Simulation summary

We ran r2SCAN on Hg₂Zn₂Se₃Te in Pm, no. 6 and found that its density is 6.784 g/cm³, its mean distance to the nearest neighbour is 2.531 Å, its lattice constant a is 7.013 Å, its lattice constant b is 4.254 Å, its lattice constant c is 7.355 Å and its β of the conventional cell is 90.00 °.
We ran PBEsol on TiAgSn in P63/mmc and found that its lowest optical phonon at the zone centre (negative if imaginary) is 33.89 cm⁻¹, its resistivity from phonons at 300 K (in the basal plane) is 132.7 μΩ cm, its resistivity from phonons at 300 K (along c) is 34.32 μΩ cm, its electron-phonon coupling constant λ is 0.336 and its electrons' mean free path at 300 K is 4.014 nm.
When Be₂Hg₂ZnS₅ in I4̄m2, no. 119 is calculated with SCAN+rVV10 (remark: doubtful: it includes the strain energy of another functional's geometry), the formation energy is -0.7 eV per atom.
We ran r2SCAN+D4 on Cs₂Sb₂SeTe₃ in P1, no. 1 and found that its electron effective mass is 0.71 electron masses.
When Ti₂MoRu in Fm3̄m, no. 225 is calculated with mBEEF, the density of states within about 0.2 eV of the Fermi level is 0.943 states/eV per atom and the mean Fermi velocity is 4.779 10⁵ m/s.
When ordered Nb₀.₇₅Ta₀.₂₅ in Fm3̄m, no. 225 is calculated with r2SCAN+SOC, the volume is 18 Å³ per atom.
We ran WC on YPt₂Ge₂ in I4/mmm, no. 139 and found that its formation energy is -0.8 eV per atom.
We ran AM05 on AlB3N3Sb in Cm (remark: doubtful: it includes the strain energy of another functional's geometry) and found that its formation energy is -0.4 eV per atom.
We ran MACE-MPA-0 (machine-learned potential) on NiCr₂SnO₆ in R3, no. 146 and found that its elastic constant C44 is 99.27 GPa, its Poisson's ratio (Hill average) is 0.300, its longitudinal speed of sound in a polycrystal is 7.356 km/s, its transverse speed of sound in a polycrystal is 3.931 km/s and its elastic Debye temperature is 590.0 K.
We ran PBEsol on Nb₁₀SnPb in C2/m, no. 12 (under uniaxial strain of -2.25% in the [100] direction, other dimensions fixed) and found that its lowest optical phonon at the zone centre (negative if imaginary) is 63.54 cm⁻¹.
When ZrTiAu in I4mm (on the lattice of ZrTiPd) is calculated with HSE06, the calculated band gap is 0.0 eV.
We ran TM on Cd₂SnPbPSb₃ in P1, no. 1 and found that its volume is 32 Å³ per atom.
We ran PBEsol on HfScInAl in I4/mmm, no. 139 and found that its formation energy is -0.4 eV per atom.
We ran HSE06 on BaTaBiO₆ in P312, no. 149 and found that its formation energy is -2.2 eV per atom.
We ran r2SCAN on RbIF₂ in P6₃/mmc, no. 194 (using the CsIF₂ cell parameters) and found that its calculated band gap is 2.8 eV.
We ran r2SCAN on CsCl-type LiPd in Pm-3m and found that its lattice constant a is 2.960 Å, its density is 7.259 g/cm³, its mean distance to the nearest neighbour is 2.563 Å, its shortest distance from Pd to its first shell of neighbours is 2.563 Å and its longest distance from Pd to its first shell of neighbours is 2.563 Å. Measurements on LiPd (Pm-3m) find a = 2.986 Å (diffraction).
When Al₆P₂As₃Sb in P3m1, no. 156 is calculated with PBEsol (remark: without LO-TO splitting), the highest zone-center phonon is 438 cm⁻¹.
We ran PBEsol on RuIrGa₂ in P4/mmm, no. 123 and found that its bulk modulus is 239 GPa.
When BiAsTe₃ in Cm, no. 8 is calculated with mBEEF (remark: doubtful: it includes the strain energy of another functional's geometry), the formation energy is -0.1 eV per atom.
When WAsO₄ in Amm2, no. 38 is calculated with r2SCAN, the formation energy is -1.7 eV per atom.
When HfPtSe₃Te in P3m1, no. 156 is calculated with rVV10, the bulk modulus is 38 GPa.
When FeAl₃ in P4₂/mnm, no. 136 is calculated with PBEsol, the lowest optical phonon at the zone centre (negative if imaginary) is 111.9 cm⁻¹.
When ordered GaP₀.₄Sb₀.₆ in Imm2, no. 44 is calculated with r2SCAN, the density is 5.139 g/cm³, the mean distance to the nearest neighbour is 2.457 Å, the lattice constant a is 4.143 Å, the lattice constant b is 20.67 Å, the lattice constant c is 5.855 Å and the mean distance from the Ga site to its 4 nearest neighbours is 2.540 Å.
We ran SG4 on Ti₃WPd₂ in Cmmm, no. 65 (at p = 4.5 GPa) and found that its volume is 15 Å³ per atom.